First-principles data

K2SnCl6 (space group P-3m1) | PET-MAD-S 1.6 (machine-learned potential) | mean atomic volume: 28.1 A^3/atom [experimental value: K2SnCl6 (P4/mnc): volume 27.61 Å³/atom (diffraction)]
Ga2AlBSb4 (space group P3m1), +2% biaxial strain in the (0001) plane | MACE-MPA-0 (machine-learned potential) | mean atomic volume: 27.6 A^3/atom
FeRhSi2 (space group P4/mmm, #123) | GGA-PBEsol | single-crystal elastic constant C12: 168.7 GPa | single-crystal elastic constant C13: 227.8 GPa | single-crystal elastic constant C33: 276.0 GPa | single-crystal elastic constant C44: 72.60 GPa | maximum local spin moment: 0.714 μ_B | Voigt-Reuss-Hill Poisson ratio ν_VRH: 0.412
lutetium niobate (space group Cmc21, #36) | HSE | E_f: -3.15 eV atom⁻¹
silver tetrachloroaurate (space group C2/c, #15), -1% biaxial strain in the (001) plane | r2SCAN+D3(BJ) | mean atomic volume: 24.1 A^3/atom [experimental value: unstrained AgAuCl4 (C2/c): volume 24.88 Å³/atom (diffraction)]
PtNi (space group R-3m, #166) | LDA (VWN) | density of states within about 0.2 eV of the Fermi energy: 1.593 states/eV per atom | mean Fermi speed: 3.208 10⁵ m/s | spin polarization ratio near the Fermi energy: -63.83 % | maximum local spin moment: 0.786 μ_B [experimental value: Ni0.5Pt0.5 (alloy, Fm-3m): ordered moment 0.28 μB (for Ni, magnetic diffuse neutron scattering)]
CdAlSiN3 (space group P21) | r²SCAN (remark: without LO-TO splitting) | top zone-centre optical mode: 910 cm⁻¹
ordered SrSe0.25S0.75 (space group Pm-3m, #221) | WC | mean atomic volume: 27.7 A^3/atom
CaAuF5 (space group P-1, #2), +1% biaxial strain in the (001) plane | GGA-PBEsol (remark: without LO-TO splitting) | top zone-centre optical mode: 599 cm⁻¹
Sr2GaBiO6 (space group C2/m, #12), on the lattice of Sr2AuBiO6 | r²SCAN | lowest zone-center optical phonon frequency (negative if imaginary): 74.86 cm⁻¹
MnFe2Ni (space group I4/mmm), -1% biaxial strain in the (001) plane | MEAM (force field) | mean atomic volume: 11.7 A^3/atom
CsLiTeBr4Cl2 (space group C2) | r²SCAN (remark: doubtful) | hole effective mass (harmonic mean over directions): 5.308 m_0